First-principles data

compound	symmetry	system	theory	volume [A^3/atom]	measured
Na2In2GeS6	Cc	+0.75% uniaxial deformation along [100]	DFT-PBE	27	unstrained Na2In2GeS6 (Cc): volume = 25.07 Å³/atom (293 K, diffraction)
ordered In0.2Ga0.4Al0.4Sb	Imm2	under 6 GPa	DFT-PBEsol	27	-
Ti2CN	Cm	-	DFT-PBEsol	10	-
Ge5As3	P4/mmm	42% unlike-species pairs, P4/mmm ordering	PET-OMAD-S (machine-learned potential)	19	-
Sn5ZnO6	P4mm	-	PBE+D3(BJ)	17	-
Zn7S6Se	Imm2	ε_biax = -1% in the (001) plane	Stillinger-Weber (force field)	20	-
Al2Ti	Fm-3m	-	PET-OMat-S (machine-learned potential)	20	Al2Ti (Cmmm): volume = 16.09 Å³/atom (diffraction)
Eu2OI2	Ibam	-	PBE+U	32	-